First-principles data

SCAN+rVV10 predicts that MnSe (space group #186) (remark: not the ground state) has a largest on-site spin moment of 4.500 Bohr magnetons.
HSE06 predicts that Sc2CrF8 (space group C2/m) has a largest on-site spin moment of 3.312 Bohr magnetons.
HSEsol gives the (11-20) facet of OsCrKO6 (space group #149) (5.1 Å film) (remark: not the ground state) a largest on-site spin moment of 0.936 Bohr magnetons.
r²SCAN predicts that the (11-20) facet of AlCrF6 (space group #148) (9.9 Å film) has a largest on-site spin moment of 2.545 Bohr magnetons.
PBEsol predicts that Mo replacing Si (Mo_Si) in Ba3SiO5 (space group #140) (1 in 4) (remark: doubtful: differences from other cells or methods may come from unequal k-meshes, smearings or other settings) has a largest on-site spin moment of 0.859 Bohr magnetons.
r²SCAN predicts that Zn12Mg4S4Te11I (space group #8) (remark: doubtful) has a largest on-site spin moment of 0.000 Bohr magnetons.
r²SCAN gives FeLiCl4 (space group #82) a largest on-site spin moment of 3.906 Bohr magnetons.
r²SCAN gives Ba2VO4 (space group I4/mmm) a largest on-site spin moment of 0.847 Bohr magnetons.
MVS gives α-MoNiO4 a largest on-site spin moment of 1.659 Bohr magnetons. When MoNiO4 (C2/m) is measured, the ordered moment is 1.45 μB (for Ni, 1.5 K, neutron powder diffraction).
LDA predicts that Cr2MnSe4 (space group #2) has a largest on-site spin moment of 4.185 Bohr magnetons.
HSE03 gives Te replacing Br (Te_Br) in a sheet of Sr2SeBr2 (1 in 14) (remark: doubtful: differences from other cells or methods may come from unequal k-meshes, smearings or other settings) a largest on-site spin moment of 0.557 Bohr magnetons.
r2SCAN-L predicts that rhombohedral NiMnLa2O6 (space group #148) has a largest on-site spin moment of 2.853 Bohr magnetons. As measured, NiMnLa2O6 (double perovskite) has an ordered moment of 3 μB (ceramic, for Mn, neutron diffraction).
HSE06 gives the (001) facet of α-TeVO4 (space group #14) (12.1 Å film) a largest on-site spin moment of 0.818 Bohr magnetons.
HSE06 gives N replacing O (N_O) (site 5 of 7) in BaH2SiP4O14 (space group #2) (7.14% N) (remark: doubtful: the result may have an error that comes from the set-up or the analysis) a largest on-site spin moment of 0.300 Bohr magnetons.
HSE06 predicts that NiAl15Cu8O32 (space group #166) (remark: doubtful) has a largest on-site spin moment of 0.924 Bohr magnetons.
r²SCAN predicts that Si replacing O (Si_O) (2-fold site) in palmierite-type Nb2Ba3O8 (1 in 32) (remark: doubtful: two programs disagree under PBEsol) has a largest on-site spin moment of 0.656 Bohr magnetons.
PBEsol gives In3Gd2Yb (space group #164) a largest on-site spin moment of 7.046 Bohr magnetons.
DD-PBE0 gives W replacing Zr (W_Zr) in monoclinic ZrO2 (1 in 8) (remark: doubtful: differences from other cells or methods may come from unequal k-meshes, smearings or other settings) a largest on-site spin moment of 1.074 Bohr magnetons.
LDA gives the (010) facet of CrAgSrTe3 (space group #11) (6.3 Å film) a largest on-site spin moment of 3.411 Bohr magnetons.
vdW-DF2 predicts that MnK2Cl4Br2 (space group #139) has a largest on-site spin moment of 2.822 Bohr magnetons.
HSEsol gives Sb replacing Se (Sb_Se) (site 8 of 9) in MoNb4SSe9 (space group #160) (11.1% Sb) a largest on-site spin moment of 0.695 Bohr magnetons.
HSE06 gives TiNaCs2Br6 (space group #225) a largest on-site spin moment of 0.913 Bohr magnetons.
r²SCAN gives FePdCl4 (space group #82) a largest on-site spin moment of 3.678 Bohr magnetons.
r²SCAN predicts that the (11-20) facet of NiLaO6I (space group #149) (5.2 Å film) has a largest on-site spin moment of 1.075 Bohr magnetons.
PBEsol predicts that a (001) film of CsHg2GaSe4 (about 9 Å thick (on the ordered crystal's own axes), with Cu for the outermost Hg) has a largest on-site spin moment of 0.208 Bohr magnetons.
HSE12 predicts that Co2Cu2Cl6IBr (space group #1) has a largest on-site spin moment of 2.636 Bohr magnetons.
TM gives VCaRbCl6 (space group #149) a largest on-site spin moment of 1.855 Bohr magnetons.
HSE06 gives P substituting for O (6-fold site) in A-type Y2O3 (space group P-3m1) (1 in 18) (remark: doubtful: differences from other cells or methods may come from unequal k-meshes, smearings or other settings) a largest on-site spin moment of 0.590 Bohr magnetons.
HISS gives Cu2LaF6 (space group #12) a largest on-site spin moment of 0.448 Bohr magnetons.
PBEsol gives the (110) facet of AlAu2Ti (space group #123) (4.3 Å film) a largest on-site spin moment of 0.862 Bohr magnetons.
GAM predicts that the (11-20) surface of BaIrSbO6 (space group P312) (5.3 Å film) has a largest on-site spin moment of 0.000 Bohr magnetons.
PBEsol+U gives PuCaO4 (space group #166) a largest on-site spin moment of 2.473 Bohr magnetons.